First-principles data

Compound; Symmetry; Case; Method; Remark; Result; experiment
gadolinium cuprate; #139; [100] axis strained uniaxially by -2.4%; HSE03; -; theoretical band gap 0.0 eV; unstrained Gd2CuO4 (I4/mmm): band gap 1.41 eV (powder, diffuse reflectance)
ordered In0.75Ga0.25Te0.25Se0.75; #6; Pm configuration, 28% heteroatomic pairs; PET-OMAD-S+D3(BJ) (machine-learned potential); -; energy relative to the Pm order with 39% unlike pairs -1.093 meV/atom; -
δ-tantalum mononitride; #225; external pressure of 5 GPa; optB88-vdW; -; "density of states within about 0.2 eV of the Fermi level 0.419 states/eV per atom; mean Fermi velocity 9.746 10⁵ m/s"; -
wurtzite AlAs; P63mc; -; PBEsol; without LO-TO splitting; top optical phonon 357 cm⁻¹; AlAs (zinc blende, F-43m): highest zone-centre phonon 363 cm⁻¹ (Raman)
D019 WCo3; P63/mmc; +2.4% biaxial strain in the (0001) plane, other dimensions held; PBEsol+DMFT; -; "largest lasting moment of a d shell in the paramagnet 0.235 μB; largest instantaneous moment of a d shell 1.473 μB; mass enhancement of the quasiparticles 1.532"; -
MoRu8; I4/mmm; -; rev-vdW-DF2; doubtful: it includes the strain energy of another functional's geometry; energy of formation 0.1 eV per atom; -
ZrAuAg; I4mm; -; LDA; -; energy of formation -0.4 eV per atom; -
BiTiO3; #194; -; PBEsol; -; density of states within about 0.2 eV of the Fermi level 0.588 states/eV per atom; -
lanthanum bismuthide; #123; -; r²SCAN; -; "density of states within about 0.2 eV of the Fermi level 0.393 states/eV per atom; elastic constant C11 108.6 GPa; elastic constant C12 26.08 GPa; elastic constant C13 31.30 GPa; elastic constant C33 94.29 GPa; elastic constant C44 -4.86 GPa"; -
C3ClN; #11; external pressure of 3 GPa; HSE06+D3; -; mean electron mass 0.93 electron masses; -
Ni3CuAl2; #156; (11-20)-plane biaxial strain: +1.2%; MACE-MPA-0 (machine-learned potential); -; volume 12 Å³ per atom; -
Pd2Al; #194; -; r²SCAN; -; "lattice constant a 4.281 Å; lattice constant c 5.476 Å; density 9.163 g/cm³; mean distance to the nearest neighbour 2.561 Å"; Pd2Al (Pnma): density 9.339 g/cm³ (X-ray)